Computed values

When Zn3SeTe2 (space group P3m1) is calculated with r2SCAN, the energy of formation is -0.63 eV per atom.
When BN (space group Fmm2, orthorhombic) (-1.5% biaxial strain in the (010) plane) is calculated with GFN1-xTB (tight binding), the lowest optical phonon at the zone centre (negative if imaginary) is 614.8 cm⁻¹.
When Sm3CoPt2In3 (space group P-6, hexagonal) is calculated with PBE, the energy of formation is -0.72 eV per atom.
When Al2CS (space group R3m) is calculated with PBEsol, the computed smallest direct gap is 1.679 eV.
When MoAl2 (space group I41/amd) (at 6 GPa) is calculated with SevenNet-l3i5 (machine-learned potential), the volume is 14.7 Å³ per atom.
When ZrSSe (space group C2) is calculated with r2SCAN, the energy of formation is -1.69 eV per atom.
We ran PBE0@PBE on In4TeSe2S (space group P3m1, trigonal) and found that its computed smallest direct gap is 1.229 eV.
We ran PET-MAD-S 1.6 (machine-learned potential) on In2AlP2As (space group P-3m1, trigonal) (remark: without LO-TO splitting) and found that its top optical phonon is 273 cm⁻¹.
When WCrSe6 (space group P4/mmm, tetragonal) is calculated with PBEsol, the density is 5.260 g/cm³, the mean distance to the nearest neighbour is 2.393 Å, the lattice constant a is 4.831 Å, the lattice constant c is 9.598 Å and the mean distance from the Se site to its 2 nearest neighbours is 2.410 Å.
When unstrained GaN (P63mc) is measured, the volume is 11.52 Å³/atom (diffraction). When wurtzite GaN (space group P63mc, hexagonal) (+1% uniaxial strain along [11-20]) is calculated with Tersoff (force field), the volume is 11.4 Å³ per atom.
We ran PBE on Ti3Ta3Al2C4 (space group P-3m1, trigonal) (+2.4% biaxial strain in the (0001) plane) and found that its strain normal to the (0001) plane is -1.453 %.
When 2H-CuInO2 (-3% biaxial strain in the (0001) plane, other dimensions held) is calculated with HSEsol, the computed smallest direct gap is 2.845 eV.
Experiment gives Ti (P63/mmc) a C44 of 46.7 GPa (hcp), a Poisson's ratio of 0.321 (hcp), a longitudinal speed of sound of 6100 m/s (typical value), a transverse speed of sound of 3182 m/s (293 K) and a Debye temperature of 415 K (α, A3). When α-Ti (space group P63/mmc) is calculated with CHGNet 0.3.0 (machine-learned potential), the elastic constant C44 is 8.19 GPa, the Poisson's ratio (Hill average) is 0.446, the longitudinal speed of sound in a polycrystal is 4.540 km/s, the transverse speed of sound in a polycrystal is 1.417 km/s and the elastic Debye temperature is 185.3 K.
When TaW3Si8 (space group I4/mmm) (+3% uniaxial strain along [001]) is calculated with PBE, the lattice constant a is 4.558 Å, the lattice constant c is 16.38 Å, the density is 9.341 g/cm³, the mean distance to the nearest neighbour is 2.653 Å, the shortest distance from Ta to its first shell of neighbours is 2.659 Å and the longest distance from Ta to its first shell of neighbours is 2.744 Å.
When InGa3Se3S (space group P3m1, trigonal) is calculated with LDA, the computed band gap is 0.48 eV.
We ran PBEsol on PtCu4 (space group Immm, orthorhombic) (+0.8% biaxial strain in the (001) plane) and found that its volume is 12.3 Å³ per atom.